Simulation summary

| compound | space group | measured | functional | average volume per atom [Å³ per atom] |
|---|---|---|---|---|
| BiZn$_2$NaKSb | Cm | - | r2SCAN meta-GGA | 29.2 |
| BiIn$_6$Sb$_2$Se$_3$ | C2/m | - | DFT-LDA | 25.7 |
| ScTe | P4/nmm | ScTe (P63/mmc): volume 24.71 Å³/atom (293 K, diffraction) | DFT (PBEsol) | 24.2 |
| strontium bismuth oxide (SrBiO$_3$) | R$\bar{3}$ | SrBiO3 (P21/c): volume 15.38 Å³/atom (diffraction) | HSE06 hybrid DFT | 15.6 |
| VRhNi$_2$ intermetallic | P4/mmm | - | DFT (PBEsol) | 11.7 |
| InSbS3 | C2/m | - | rVV10 | 25.3 |
| Co2RuPdCu3 | Fmm2 | - | r2SCAN meta-GGA | 12.3 |
| PtAgHg$_3$Cu$_3$ intermetallic | Pmmm | - | r2SCAN meta-GGA | 16.3 |